Calculated properties

crystal & symmetry & case & theory & cell volume per atom [Å^3/atom] & measured \\
\hline
KYS2 & R-3m & - & PBEsol & 25.0 & volume = 25.54 Å³/atom (293 K, diffraction) \\
AgAl5 & #12 & - & PBEsol & 16.3 & - \\
Sc6N3S2O & #12 & - & r²SCAN+rVV10 & 13.2 & - \\
3R-YCuO2 & - & +2% (11-20) biaxial strain & WC & 15.5 & - \\
Sr3ZnN2O & #123 & - & TM & 18.4 & - \\
Sb2Se2ICl & C2/m & - & BEEF-vdW & 34.2 & - \\
ordered ZrVSi0.25Ge0.75 & #107 & - & r²SCAN+SOC & 16.7 & - \\
ordered ScTa0.5Nb0.5O4 & #5 & - & PBEsol & 10.8 & - \\